- Li₂FeCoO₄ (R3̄m, No. 166), cadmium on the lithium site (Cd_Li), 1 in 8: DFT-r2SCAN total magnetization of the cell 15 μ_B, highest spin magnetic moment among all atomic sites 3.748 μ_B
- Sn2GeSi5 (P1): SCAN (remark: doubtful: it includes the strain energy of another functional's geometry) E_f 0.14 eV per atom
- Heusler LuAu₂In, zinc on the gold site (Zn_Au), 1 in 16: DFT-r2SCAN cell parameter a 6.855 Å, ⟨d⟩ from the doped site to its 8 NNs 2.980 Å, relative change in volume per atom -0.331 %
- MgSiO₃ (magnesium metasilicate) (C2/m, No. 12): DFT-PBEsol compression modulus 137 GPa; vs lab value: MgSiO3 (pyroxene): bulk modulus 107 GPa
- ReRu(112̄0) surface (R3̄m, No. 166), 9.5 Å film: LDA (VWN) (remark: doubtful: it includes the strain energy of another functional's geometry) surface energy 3.49 J/m²
- CuInO₂ (copper indium oxide) (P6₃/mmc, No. 194), tin on the indium site (Sn_In), under -3.6% of biaxial strain in the (0001) plane, 25% Sn: DFT-PBEsol cell parameter a 3.181 Å, c lattice constant 11.94 Å, ⟨d⟩ from the doped site to its 6 NNs 2.207 Å, relative change in volume per atom 1.182 %
- Ti2CN (R-3m), neutral Ti vacancy, 28-atom cell: DFT (LDA) N(E) within ~0.4 eV of EF 0.224 states/eV per atom
- monoclinic gallium sesquioxide: PET-MAD-S 1.6 (machine-learned potential) cell volume per atom 10.5 A^3/atom; vs lab value: volume 10.44 Å³/atom (273 K, diffraction)
- Al (aluminium) (R3̄m, No. 166), (101̄1) facet, 5.8 Å film: DFT-r2SCAN surface energy 0.76 J/m²; vs lab value: Al (phase not stated): mean surface energy 1.08 J/m² (at melting point)
- BiSb₃Se₆ (R3m, No. 160): PBE+D3(BJ) cell parameter a 4.054 Å, c lattice constant 56.18 Å
- AlBN₂(112̄0) surface (P3m1, No. 156), 5.7 Å film: vdW-DF electron affinity χ 2.82 eV
- alpha-Sr2VO4 (I4/mmm), (001) surface, 12.6 Å film: MACE-MPA-0 (machine-learned potential) surface energy 0.57 J/m²
- Li₂TaSbO₆ (R3, No. 146), hafnium on the tantalum site (Hf_Ta), 1 in 4: DFT (LDA) total magnetization of the cell 0.908 μ_B, highest spin magnetic moment among all atomic sites 0.054 μ_B
- MoSi2-type Hf₂Cu, zirconium on the hafnium site (Zr_Hf), 1 in 18: DFT-PBE cell parameter a 3.187 Å, c lattice constant 11.20 Å, ⟨d⟩ from the doped site to its 12 NNs 3.051 Å, relative change in volume per atom 0.150 %
- BiSbSeTe₂ (R3m, No. 160), freestanding sheet, 1 layer: RPBE+D3 electron band mass 0.11 mₑ
- YScInN₃ (P3m1, No. 156), neutral scandium on the indium site (Sc_In), 24-atom cell, from the pure elements: SevenNet-0 (machine-learned potential) formation energy E_f -4.59 eV
- fluorite-type nickel disilicide(111) surface, 9.4 Å film: DFT (LDA) (remark: doubtful: it includes the strain energy of another functional's geometry) surface energy 1.28 J/m²
- cubic sodium tetrathioantimonate(001) surface, 17.8 Å film: DFT-r2SCAN calculated lowest direct bandgap 2.501 eV
- alpha-trisilicon tetranitride, oxygen on the nitrogen site (O_N) (site 4 of 4), 1 in 16: MACE-MPA-0+D3(BJ) (machine-learned potential) ΔE_sub -1.80 eV
- Zr₂Si (dizirconium silicide) (I4/mcm, No. 140), (101) facet, 6.2 Å film: DFT-PBEsol average nearest-neighbor distance 2.703 Å, z_max − z_min of the slab's atomic positions 4.588 Å, shortest nearest-neighbor distance 2.637 Å
- rock-salt TiN (Fm-3m), P substituting for N, 1 in 16: DFT-PBE (remark: doubtful: it includes the strain energy of another functional's geometry) ΔE_sub 3.88 eV
- NbS₂ (niobium(IV) sulfide) (P4₂/mnm, No. 136), (100) facet, 15.0 Å film: DFT-PBEsol surface energy 0.55 J/m²
- RuRhAl (I4mm), neutral Rh-on-Ru antisite, 27-atom cell, from the pure elements: PET-MAD-S 1.6 (machine-learned potential) formation energy E_f -0.64 eV
- HfZr(101̄0) surface (R3̄m, No. 166), 3.7 Å film: DFT-PBE average nearest-neighbor distance 2.949 Å, z_max − z_min of the slab's atomic positions 3.156 Å, shortest nearest-neighbor distance 2.907 Å
- LaRu₂P₂ (I4/mmm, No. 139): DFT-PBEsol cell parameter a 4.014 Å, c lattice constant 10.58 Å, theoretical density 7.846 g/cc, average nearest-neighbor distance 2.494 Å, shortest nearest-neighbor distance 2.317 Å; vs lab value: a = 4.025, c = 10.662 Å (ThCr2Si2-type tetragonal, powder X-ray diffraction)
- TiNbGe₂ (Cmmm, No. 65): DFT-PBEsol compression modulus 147 GPa
- ZnSe (zinc monoselenide) (I4̄m2, No. 119), neutral interstitial hydrogen atom (Hᵢ), under +1.2% of biaxial strain in the (001) plane, 32-atom cell, Se-rich: MACE-MPA-0 (machine-learned potential) formation energy E_f 1.43 eV
- Ta₃NbC₄ (P6̄m2, No. 187), neutral tantalum on the niobium site (Ta_Nb), 32-atom cell, from the pure elements: DFT-PBE formation energy E_f -0.01 eV
- LiAlH4 (P-43m): DFT-PBEsol cell parameter a 4.027 Å
- Al₄PAsSb₂(010) surface (Cm, No. 8), 10.4 Å film: DFT (LDA) electron affinity χ 4.50 eV
- 2H-SiGe, neutral germanium on the silicon site (Ge_Si), 36-atom cell, Ge-rich: DFT-r2SCAN formation energy E_f 0.05 eV
- PtCu(112̄0) surface (P6̄m2, No. 187), 5.5 Å film: DFT-PBE (remark: doubtful) N(E) within ~0.2 eV of EF 0.749 states/eV per atom